Calculated properties

Within DFT (r2SCAN), rock-salt SbY [Fm-3m, #225] is found to have a volume of 30 Å³ per atom. In the lab, it shows a volume of 29.28 Å³/atom (diffraction). Mg5O6Zn [C2/m, #12] was studied in DFT (r2SCAN), where its volume equals 9 Å³ per atom. Pt3Ru4 [P-3m1, #164] (spin polarisation off) was studied in DFT (r2SCAN), where its volume equals 14 Å³ per atom. TlYSe2 [R-3m] was studied in r2SCAN+rVV10, where its volume equals 29 Å³ per atom. CdIn4SSb4 [R3m, #160] was studied in r2SCAN+rVV10, where its volume equals 33 Å³ per atom. α-MnMoO4 was studied in hybrid DFT (HSE06), where its volume equals 14 Å³ per atom. In experiments on it, the volume is 14.23 Å³/atom (diffraction). B2Ba2Fe2MgO18P4 [P1, #1] was studied in r2SCAN+U, where its volume equals 12 Å³ per atom. Within DFT (r2SCAN), CoMn3 [Cmcm, #63] is found to have a volume of 13 Å³ per atom.